Calculated properties

When Fe2Pt3Co (C2/m, monoclinic) is calculated with r2SCAN meta-GGA (remark: without LO-TO splitting), the highest zone-center phonon frequency is 246 cm⁻¹.

When A15 Mo3Sn (+0.8% biaxial strain in the (110) plane) is calculated with GGA-PBEsol (remark: without LO-TO splitting), the highest zone-center phonon frequency is 242 cm⁻¹.

When Mg4HgZnTe6 (P3m1) (on the lattice of Cd4HgZnTe6) is calculated with GGA-PBEsol (remark: without LO-TO splitting), the highest zone-center phonon frequency is 271 cm⁻¹.

We ran r2SCAN meta-GGA on ordered Ge0.1Sn0.9 (R3m, rhombohedral) (-1.5% biaxial strain in the (0001) plane) (remark: without LO-TO splitting) and found that its highest zone-center phonon frequency is 218 cm⁻¹.

We ran r2SCAN meta-GGA on TaP (I4_1md, tetragonal) (-1.2% uniaxial strain along [001]) (remark: without LO-TO splitting) and found that its highest zone-center phonon frequency is 415 cm⁻¹. Experimentally, unstrained TaP (non-centrosymmetric body-centred tetragonal (NbAs type), I41md) has a highest zone-centre phonon of 410.9 cm⁻¹ (single crystal, 300 K, polarized micro-Raman).

We ran HSE06 hybrid DFT on LuSbSe (I4/mmm, tetragonal) (on the lattice of ScSbSe) (remark: without LO-TO splitting) and found that its highest zone-center phonon frequency is 189 cm⁻¹.

When BaCuBSe3 (C2/m, monoclinic) is calculated with MACE-MPA-0 (machine-learned potential) (remark: without LO-TO splitting), the highest zone-center phonon frequency is 683 cm⁻¹.

When Ti3ReNi2 (P4/mmm, tetragonal) (-3% uniaxial strain along [100]) is calculated with MACE-MPA-0 (machine-learned potential) (remark: without LO-TO splitting), the highest zone-center phonon frequency is 274 cm⁻¹.